{"compound": "AgAsClNi", "space_group": "R3m, rhombohedral", "method": "r2SCAN meta-GGA", "D(E) averaged from about 0.2 eV below to about 0.2 eV above E_F [states/eV per atom]": 0.667, "Fermi-surface average of v_F [10⁵ m/s]": 2.748}
{"compound": "wurtzite CdS", "space_group": "P6_3mc, hexagonal", "system": "(0001) biaxial strain, ε_∥ = +2.4%, ε_⊥ = 0", "method": "Stillinger-Weber (force field)", "total energy per atom referenced to zero strain [meV/atom]": 13.16, "half-trace of the in-plane stress tensor (compression negative) [GPa]": 3.388}
{"compound": "IrO4Ta", "space_group": "P2_1/c, monoclinic", "system": "under 10 GPa pressure", "method": "HSE06@PBE", "calculated E_g (direct) [eV]": 2.052}
{"compound": "AlInPd", "space_group": "F-43m, cubic", "method": "DFT (PBE)", "remark": "without LO-TO splitting", "highest optical phonon frequency at Γ [cm-1]": 200}
{"compound": "AlInPSb", "space_group": "Pmm2, orthorhombic", "system": "uniaxial strain ∥ [001]: +2.4%, transverse dimensions constant", "method": "HSE06@PBE", "calculated E_g (direct) [eV]": 0.729}
{"compound": "WVO4", "space_group": "Cmmm", "method": "DFT (PBE)", "D(E) averaged from about 0.2 eV below to about 0.2 eV above E_F [states/eV per atom]": 0.425, "DOS spin polarization near E_F [%]": 64.79, "highest spin moment of any atom [Bohr magnetons]": 1.666}
{"compound": "Ba2O6TiZr", "space_group": "P4/mmm, tetragonal", "system": "(110) biaxial strain, ε_∥ = -1.5%, ε_⊥ = 0", "method": "DFT (PBE)", "total energy per atom referenced to zero strain [meV/atom]": 8.300, "half-trace of the in-plane stress tensor (compression negative) [GPa]": -6.178}
{"compound": "HfNi6Si6", "space_group": "P6/mmm, hexagonal", "method": "DFT (PBE)", "lattice parameter along the a axis [Å]": 4.939, "cell parameter along the c axis [Å]": 7.571}
{"compound": "CuGeO2", "space_group": "Cm", "method": "rev-vdW-DF2", "average Cu-site bond length (4 nearest neighbors) [Å]": 2.100}
{"compound": "MoS3SeSn", "space_group": "P3m1, trigonal", "method": "rev-vdW-DF2", "remark": "doubtful", "D(E) averaged from about 0.2 eV below to about 0.2 eV above E_F [states/eV per atom]": 0.200}
{"compound": "α-Cl2Hg3S2", "system": "under 1 GPa pressure", "method": "DFT (PBE)", "V/N [Å³/atom]": 26.8, "measured": "Cl2Hg3S2 (I213) at ambient pressure: volume 25.52 Å³/atom (diffraction)"}
{"compound": "NaNbSeS", "space_group": "P-6m2", "method": "HSE06 hybrid DFT", "remark": "doubtful: the step to a band edge, which was taken from another method's bands, may not hold here", "calculated band gap [eV]": 1.10}
{"compound": "As2HgNa4", "space_group": "R-3m, rhombohedral", "system": "constrained to the Na4HgP2 lattice", "method": "DFT (PBEsol)", "remark": "without LO-TO splitting", "highest optical phonon frequency at Γ [cm-1]": 249}
{"compound": "NSiTa2", "space_group": "P4/mmm, tetragonal", "method": "DFT (PBEsol)", "V/N [Å³/atom]": 13.6}
{"compound": "O8SiSn3", "space_group": "C2/m, monoclinic", "method": "rigid-ion Morse (force field)", "V/N [Å³/atom]": 11.0}
{"compound": "CoNiPd", "space_group": "P3m1, trigonal", "system": "(11-20) in-plane biaxial strain of -3%", "method": "r2SCAN meta-GGA", "total magnetic moment per atom [μB/atom]": 0.99}
{"compound": "GaAl3N4", "space_group": "P-4m2", "system": "-1.2% biaxial strain in the (110) plane", "method": "HSE06@PBE", "calculated band gap [eV]": 4.46, "measured": "Al0.75Ga0.25N (alloy, wurtzite, P63mc): band gap 5.25 eV (film, 300 K, deep-UV photoluminescence)"}
{"compound": "thiospinel CoNi2S4", "space_group": "Fd-3m, cubic", "system": "(100) in-plane biaxial strain of -2%", "method": "PET-MAD-S 1.6 (machine-learned potential)", "V/N [Å³/atom]": 14.2}
{"compound": "AlSbSe2Te", "system": "two-dimensional structure", "method": "DFT (PBE)", "heat of formation [eV/atom]": -0.36}
{"compound": "MgO3Ti", "space_group": "C2/m, monoclinic", "method": "r2SCAN meta-GGA", "remark": "doubtful", "m_e* [mₑ]": 1.57}
{"compound": "L12 Fe3Ni", "space_group": "Pm-3m, cubic", "method": "r2SCAN meta-GGA", "remark": "doubtful", "Fermi-surface average of v_F [10⁵ m/s]": 3.086}
{"compound": "Cu5Mo", "space_group": "P6_322, hexagonal", "method": "PET-MAD-S 1.6 (machine-learned potential)", "G_H [GPa]": 51.42, "aggregate Young's modulus Y (VRH) [GPa]": 139.7, "stiffness matrix element C11 [GPa]": 261.2, "stiffness matrix element C12 [GPa]": 149.1, "stiffness matrix element C13 [GPa]": 91.33, "stiffness matrix element C33 [GPa]": 292.8}
{"compound": "Fe2MnPt3", "space_group": "P4/mmm, tetragonal", "method": "PET-OMat-S (machine-learned potential)", "remark": "without LO-TO splitting", "highest optical phonon frequency at Γ [cm-1]": 241}
{"compound": "LiScS2", "space_group": "R-3m", "system": "-1% biaxial strain in the (0001) plane", "method": "DFT (PBEsol)", "lattice parameter along the a axis [Å]": 3.610, "cell parameter along the c axis [Å]": 18.09, "density ρ [g/cc]": 2.832, "mean distance to the closest neighbouring atom [Å]": 2.560, "minimum distance from Li to its nearest neighbors [Å]": 2.597, "d_max from Li to its first coordination shell [Å]": 2.597, "measured": "unstrained LiScS2 (α-NaFeO2 type, R-3m): a = 3.687, c = 18.318 Å"}
{"compound": "NbO6Pb2Zr", "space_group": "P4mm, tetragonal", "method": "SevenNet-0 (machine-learned potential)", "ΔE (vs. Fm-3m phase) [meV/atom]": -8.74}
{"compound": "AgCo2", "space_group": "I4/mmm, tetragonal", "method": "EAM (force field)", "V/N [Å³/atom]": 13.3}
{"compound": "AlCoMo2", "space_group": "F-43m, cubic", "system": "constrained to the Cr2CoAl lattice", "method": "DFT-LDA", "calculated band gap [eV]": 0.00}
{"compound": "MoNb", "space_group": "Imma, orthorhombic", "method": "DFT (PBE)", "B_0 [GPa]": 215}
{"compound": "CrN2Ti", "space_group": "P6_3/mmc, hexagonal", "method": "MACE-MPA-0 (machine-learned potential)", "heat of formation [eV/atom]": -0.95}
{"compound": "B5InN6", "space_group": "Cm, monoclinic", "method": "rev-vdW-DF2", "remark": "doubtful", "m_h* (harmonic average over directions) [mₑ]": 1.201}
{"compound": "O2PbTeTi", "space_group": "I4mm, tetragonal", "method": "DFT (PBEsol)", "density ρ [g/cc]": 7.986, "mean distance to the closest neighbouring atom [Å]": 2.307, "lattice parameter along the a axis [Å]": 3.641, "cell parameter along the c axis [Å]": 13.01, "average Ti-site bond length (4 nearest neighbors) [Å]": 1.978}
{"compound": "Al2TaTi", "space_group": "Pmmm, orthorhombic", "system": "under 1.5 GPa pressure", "method": "DFT (PBEsol)", "d_max from Al to its first coordination shell [Å]": 2.838, "relative volume change [%]": -1.011}